First-principles data

formula	symmetry	system	functional	remark	computed band gap [eV]	experimental value
In₄GaAlN₆(010) slab	Cm, no. 8	10.2 Å thick	PBE0@PBE	-	2.34	-
Sc2InN3	P-3m1	(10-10) surface, 8.4 Å film	HSE06+D3(BJ)-ATM	-	0.76	-
Sn₂Ge₃(100) slab	C2/m, no. 12	hydrogen-terminated film, 6.2 Å thick	DFT (PBE)	-	1.10	-
Ag4SeSO8	F222	-	DFT-LDA	-	0.55	-
TiW	Pm-3m, no. 221	-	DFT (PBE)	-	0.00	-
In₂SeS	P-3m1, no. 164	ultrathin sheet, thickness 1 layer	HSE06 hybrid DFT	-	2.56	-
ZrTiO4	Pmma	(100) surface, 3.9 Å film	DFT (PBE)	-	2.82	bulk ZrTiO4 (alloy, Pbcn): band gap 3.65 eV (diffuse reflectance at room temperature)
ScAl₃N₄	P3m1, no. 156	-	HSE03	-	4.13	-
NaAlSSe(11-20) slab	R3m, no. 160	16.2 Å thick	PBE0@PBE	-	3.59	-
SnO2	P3221	-	HSE06@PBE	-	3.28	SnO2 (phase not stated): band gap 3.6 eV (macroscopic bulk)
TaVO₅	P2/m, no. 10	-	HSE06 hybrid DFT	-	2.08	-
GeS₂	Fdd2, no. 43	-	r2SCAN meta-GGA	-	2.80	GeS2 (phase not stated): band gap 3.4 eV
Ga₄As₃P	P-43m, no. 215	-	HSE06@PBE	-	1.59	Ga4As3P (alloy, F-43m): band gap 1.72 eV (film, photoluminescence)
Fe₃Co₂	-	(0001) slab, film thickness ~8 Å, {111}-oriented with respect to the parent cubic axes, Ni in place of the outermost Co	r2SCAN meta-GGA	-	0.00	-
β-Sn₃N₄	P6₃/m, no. 176	-	DFT-LDA	doubtful: the gap is so narrow that the bands may be crossed or inverted	0.12	Sn3N4 (γ, spinel, Fd-3m): band gap 1.55 eV
Hg₂ZnTe₃(010) slab	Imm2, no. 44	6.9 Å thick	HSEsol	-	1.60	-